First-principles data

With r²SCAN+rVV10, we obtain for Ba<sub>8</sub>As<sub>2</sub>Se<sub>5</sub> (I4/mmm) an energy of formation of -1.94 eV/atom.
Calculations on Na<sub>3</sub>CoPt<sub>2</sub>Sn<sub>3</sub> (P-62m) with r²SCAN+rVV10 yield an energy of formation of -0.19 eV/atom.
Calculations on LiAgIn2S4 (I-4) with r²SCAN yield an energy of formation of -0.85 eV/atom.
Calculations on FePd3 (P-3m1) with r²SCAN yield an energy of formation of -0.11 eV/atom. Measurements on FePd3 (Pm-3m) find a formation enthalpy of -63.99 kJ/mol, or -0.1658 eV/atom (high-temperature direct synthesis calorimetry).
Calculations on K3HgRu4O12 (R3) with r²SCAN yield an energy of formation of -1.22 eV/atom.
Calculations on L10 FeNi with r²SCAN yield an energy of formation of -0.10 eV/atom.
Calculations on Na<sub>2</sub>CdGeO<sub>4</sub> (I-42m) with r²SCAN yield an energy of formation of -1.74 eV/atom.
Calculations on Sr<sub>5</sub>TaSbN<sub>4</sub> (P4/nmm) with r²SCAN+rVV10 yield an energy of formation of -1.00 eV/atom.
With r²SCAN, we obtain for spinel MgMn<sub>2</sub>O<sub>4</sub> (I4<sub>1</sub>/amd) an energy of formation of -2.36 eV/atom.
Calculations on Na<sub>4</sub>In<sub>2</sub>Te<sub>3</sub> (R-3m) with r²SCAN+rVV10 yield an energy of formation of -0.78 eV/atom.
Calculations on La<sub>2</sub>Ni<sub>2</sub>Se (Cmmm) with r²SCAN yield an energy of formation of -0.88 eV/atom.
With r²SCAN, we obtain for K<sub>2</sub>Pt<sub>3</sub>S<sub>4</sub> (Fmmm) an energy of formation of -0.83 eV/atom.
With r²SCAN, we obtain for LiHf<sub>2</sub>N<sub>3</sub> (C2/m) an energy of formation of -1.74 eV/atom.
With r²SCAN, we obtain for KIr<sub>2</sub>PtGa<sub>4</sub> (P4/mmm) an energy of formation of -0.34 eV/atom.
Calculations on Rb<sub>2</sub>AgSbTe<sub>4</sub> (Fddd) with r²SCAN+rVV10 yield an energy of formation of -0.55 eV/atom.
Calculations on Ti8OsSi15O48 (P1) with r²SCANh yield an energy of formation of -3.01 eV/atom.
With r²SCAN, we obtain for ScCoRhGa (F-43m) an energy of formation of -0.67 eV/atom.
With r²SCAN, we obtain for CaGd2O4 (Fd-3m) an energy of formation of -3.50 eV/atom.
Calculations on Li2MgNb4O8 (P2/m) with r²SCAN yield an energy of formation of -2.67 eV/atom.
Calculations on AgAu<sub>3</sub>Sc<sub>4</sub>O<sub>8</sub> (R-3m) with HSE yield an energy of formation of -2.35 eV/atom.
Calculations on CeGeO<sub>4</sub> (I4<sub>1</sub>/amd) with r²SCAN yield an energy of formation of -2.73 eV/atom.
Calculations on BaPt50 (I4/m) with r²SCAN yield an energy of formation of 0.03 eV/atom.
Calculations on K<sub>3</sub>WAsSe<sub>3</sub> (Pnma) with r²SCAN yield an energy of formation of -0.93 eV/atom.
With r²SCAN, we obtain for Pt<sub>3</sub>Te<sub>2</sub> (R32) an energy of formation of -0.26 eV/atom.